Pr3MoO7 (P212121): calculated and measured properties

Volume. Calculations give 14.66 Å³/atom with r2SCAN+U. Experiment gives 14.21 Å³/atom (293 K, diffraction).